DFT results

[r2SCAN meta-GGA] monoclinic In5GaP4Sb2 in No. 6: a = 7.426 Å, b-axis lattice constant = 4.275 Å, cell parameter along the c axis = 10.48 Å
[r2SCAN meta-GGA] NbRu2Al in Fm-3m, Li substituting for Nb, 1 in 8: a = 6.129 Å, mean distance between the dopant and its 8 nearest neighbours = 2.661 Å, lattice volume change on a per-atom basis = -1.222 %
[r2SCAN meta-GGA] tetragonal Y4TaN5 in No. 79, substitutional arsenic impurity at the nitrogen site (As_N) (6-fold site), 1 in every 20 substituted: a = 7.584 Å, cell parameter along the c axis = 4.937 Å, mean distance between the dopant and its 6 nearest neighbours = 2.611 Å, lattice volume change on a per-atom basis = 3.723 %
[r2SCAN meta-GGA] orthorhombic IrPt2NiAl4 in No. 42: a = 5.785 Å, b-axis lattice constant = 5.786 Å, cell parameter along the c axis = 12.99 Å, ρ = 11.44 g cm⁻³, mean NN distance = 2.538 Å, average nearest-neighbor distance around Pt (CN = 12) = 2.709 Å
[r2SCAN meta-GGA] rutile tin dioxide, substitutional tantalum impurity at the tin site (Ta_Sn), 1 in every 8 substituted: a = 4.772 Å, cell parameter along the c axis = 3.219 Å, mean distance between the dopant and its 6 nearest neighbours = 2.014 Å, lattice volume change on a per-atom basis = 1.079 %
[HSE06 hybrid DFT] tetragonal ordered Ta0.5Nb0.5O2 in No. 80: a = 9.695 Å, cell parameter along the c axis = 5.946 Å
[r2SCAN meta-GGA] orthorhombic WCrB in No. 71: a = 3.053 Å, b-axis lattice constant = 4.644 Å, cell parameter along the c axis = 9.132 Å, ρ = 12.65 g cm⁻³, mean NN distance = 2.098 Å, smallest interatomic separation = 1.864 Å
[r2SCAN meta-GGA] orthorhombic RuCo5Al6 in No. 65: a = 4.034 Å, b-axis lattice constant = 12.11 Å, cell parameter along the c axis = 5.714 Å
[r2SCAN meta-GGA] VIn2AlO6 in R3, Co substituting for V, 1 in 4: a = 5.215 Å, cell parameter along the c axis = 13.68 Å, mean distance between the dopant and its 6 nearest neighbours = 2.119 Å, lattice volume change on a per-atom basis = -0.015 %
[DFT (PBEsol)] AuCuSn3 in P-1: a = 3.983 Å, b-axis lattice constant = 7.163 Å, cell parameter along the c axis = 7.691 Å, ρ = 9.706 g cm⁻³, mean NN distance = 2.738 Å, smallest interatomic separation = 2.568 Å
[DFT (PBEsol)] monoclinic ordered Rb0.5K1.5AuSb in No. 6: a = 6.434 Å, b-axis lattice constant = 6.497 Å, cell parameter along the c axis = 6.735 Å
[HSE06 hybrid DFT] orthorhombic Cu2CdSiS4 in No. 31, substitutional bismuth impurity at the copper site (Bi_Cu), 25% Bi doping: a = 7.626 Å, b-axis lattice constant = 7.059 Å, cell parameter along the c axis = 6.252 Å, mean distance between the dopant and its 4 nearest neighbours = 2.794 Å, lattice volume change on a per-atom basis = 7.183 %
[HSE06 hybrid DFT] orthorhombic potassium hydrogen sulfide (KHS) in No. 63, substitutional antimony impurity at the sulfur site (Sb_S), 1 in every 8 substituted: a = 4.728 Å, b-axis lattice constant = 7.245 Å, cell parameter along the c axis = 8.639 Å, d_avg (doped site to nearest atom) = 1.726 Å, lattice volume change on a per-atom basis = 5.909 %
[r2SCAN meta-GGA] monoclinic BaS6 in No. 15: a = 10.32 Å, b-axis lattice constant = 8.451 Å, cell parameter along the c axis = 9.344 Å, ρ = 2.816 g cm⁻³, mean NN distance = 2.193 Å, β (conventional cell) = 107.4 deg
[r2SCAN meta-GGA] orthorhombic TaNb2Ge6 in No. 21, substitutional zirconium impurity at the tantalum site (Zr_Ta), 1 in every 4 substituted: a = 4.991 Å, b-axis lattice constant = 8.640 Å, cell parameter along the c axis = 6.791 Å, mean distance between the dopant and its 10 nearest neighbours = 2.834 Å, lattice volume change on a per-atom basis = 0.949 %
[DFT (PBEsol)] tetragonal ScTiCo2 in No. 123, substitutional yttrium impurity at the scandium site (Y_Sc), 1 in every 8 substituted: a = 2.992 Å, cell parameter along the c axis = 6.188 Å, mean distance between the dopant and its 14 nearest neighbours = 2.899 Å, lattice volume change on a per-atom basis = 1.361 %
[r2SCAN meta-GGA] NbRuIr2 in P4/mmm, Ag substituting for Ir, 1 in 16: a = 3.880 Å, cell parameter along the c axis = 3.925 Å, mean distance between the dopant and its 12 nearest neighbours = 2.789 Å, lattice volume change on a per-atom basis = 0.494 %
[r2SCAN meta-GGA] VW5Mo6 in Immm, Nb substituting for Mo (next to 2 V and 6 W), 1 in 12: a = 4.458 Å, b-axis lattice constant = 6.303 Å, cell parameter along the c axis = 13.36 Å, mean distance between the dopant and its 8 nearest neighbours = 2.746 Å, lattice volume change on a per-atom basis = 0.563 %
[r2SCAN meta-GGA] orthorhombic Ag3PSe4 in No. 31: a = 7.957 Å, b-axis lattice constant = 7.344 Å, cell parameter along the c axis = 6.675 Å
[r2SCAN meta-GGA] Mg6GaO8 in Fm-3m: a = 8.398 Å
[r2SCAN meta-GGA] monoclinic SrP3 in No. 12, substitutional lead impurity at the phosphorus site (Pb_P) (site 4 of 4), 1 in every 24 substituted: a = 11.70 Å, b-axis lattice constant = 7.461 Å, cell parameter along the c axis = 8.676 Å, mean distance between the dopant and its 2 nearest neighbours = 2.644 Å, lattice volume change on a per-atom basis = 2.346 %
[r2SCAN meta-GGA] trigonal SrBi2O6 in No. 162: a = 5.586 Å, cell parameter along the c axis = 5.367 Å [lab value: a = 5.541, c = 5.34 Å (diffraction)]
[r2SCAN meta-GGA] monoclinic nickel pyrovanadate (Ni2V2O7) in No. 12, substitutional nitrogen impurity at the oxygen site (N_O) (2-fold site), 1 in every 21 substituted: a = 6.187 Å, b-axis lattice constant = 8.515 Å, cell parameter along the c axis = 4.919 Å, mean distance between the dopant and its 2 nearest neighbours = 1.707 Å, lattice volume change on a per-atom basis = -0.612 %
[r2SCAN meta-GGA] θ-TaN in P-6m2: a = 2.936 Å, cell parameter along the c axis = 2.885 Å [lab value: a = 2.94, c = 2.89 Å (single crystal, single-crystal XRD)]